Simulation summary

CaCu2In (space group Pmma)
functional: r2SCAN meta-GGA
volume per atom: 19.1 Å3/atom

Ni3Fe (space group P4/nmm)
functional: DFT (PBEsol)
volume per atom: 10.6 Å3/atom
measured: Ni3Fe (Pm-3m): volume 11.14 Å³/atom (diffraction)

ScZrRuIr (space group F-43m)
functional: r2SCAN meta-GGA
volume per atom: 17.0 Å3/atom

CrRh (space group P4/mmm)
functional: r2SCAN meta-GGA
volume per atom: 12.6 Å3/atom

Y4Co4InGa (space group C2)
functional: HSE06 hybrid DFT
remark: doubtful
volume per atom: 20.9 Å3/atom

InFe2Co9N3 (space group P-3m1)
functional: r2SCAN meta-GGA
volume per atom: 10.6 Å3/atom

Mg2AgF5 (space group Cmcm)
functional: r2SCAN meta-GGA
volume per atom: 12.4 Å3/atom

Ba3RuO5 (space group Immm)
functional: DFT (PBEsol)
volume per atom: 16.0 Å3/atom

BaCaAu2As2 (space group P-3m1)
functional: MACE-MPA-0 (machine-learned potential)
volume per atom: 25.4 Å3/atom

YNiGe2 (space group Cmcm)
functional: r2SCAN meta-GGA
volume per atom: 17.6 Å3/atom

Co4CuSe8 (space group F-43m)
functional: DFT (PBEsol)
volume per atom: 17.9 Å3/atom

BiAs3Se6 (space group P21/m)
functional: PET-OMAD-S (machine-learned potential)
volume per atom: 24.5 Å3/atom

Hf3MnIr2 (space group P4/mmm)
functional: PET-OMat-S (machine-learned potential)
volume per atom: 17.0 Å3/atom

orthorhombic perovskite YScO3
functional: r2SCAN meta-GGA
volume per atom: 12.2 Å3/atom

Hf2RuRh (space group Fm-3m)
functional: DFT (PBEsol)
volume per atom: 16.7 Å3/atom

WAu2 (space group Cmcm)
functional: EAM (force field)
volume per atom: 17.7 Å3/atom

BaAuSn (space group Imm2)
functional: PET-OMat-S (machine-learned potential)
volume per atom: 30.2 Å3/atom

Y3IrPd2Al3 (space group P-62m)
functional: PET-OMAD-S (machine-learned potential)
volume per atom: 19.2 Å3/atom

stibnite (Sb2S3)
functional: HSE06+D3
volume per atom: 24.6 Å3/atom
measured: volume 24.36 Å³/atom (diffraction)

Y6FeSn2 (space group P-62m)
functional: DFT (PBEsol)
volume per atom: 26.3 Å3/atom

InGa2Al2P5 (space group Cm)
functional: r2SCAN meta-GGA
volume per atom: 21.4 Å3/atom

MgY2Pd3 (space group P4/mmm)
functional: WC
volume per atom: 19.2 Å3/atom

VPtB (space group Cmcm)
functional: DFT (PBEsol)
volume per atom: 11.0 Å3/atom

MgTiN2 (space group Pnma)
functional: PET-OMat-S+D3(BJ) (machine-learned potential)
volume per atom: 11.3 Å3/atom